Zr6NiBi2 (P-62m): calculated and measured properties

Lattice constant a
- calculated, DFT (r2SCAN): 7.874 Å
- measured: 7.827 Å (polycrystal, powder XRD)

Lattice constant c
- calculated, DFT (r2SCAN): 3.716 Å
- measured: 3.721 Å (polycrystal, powder XRD)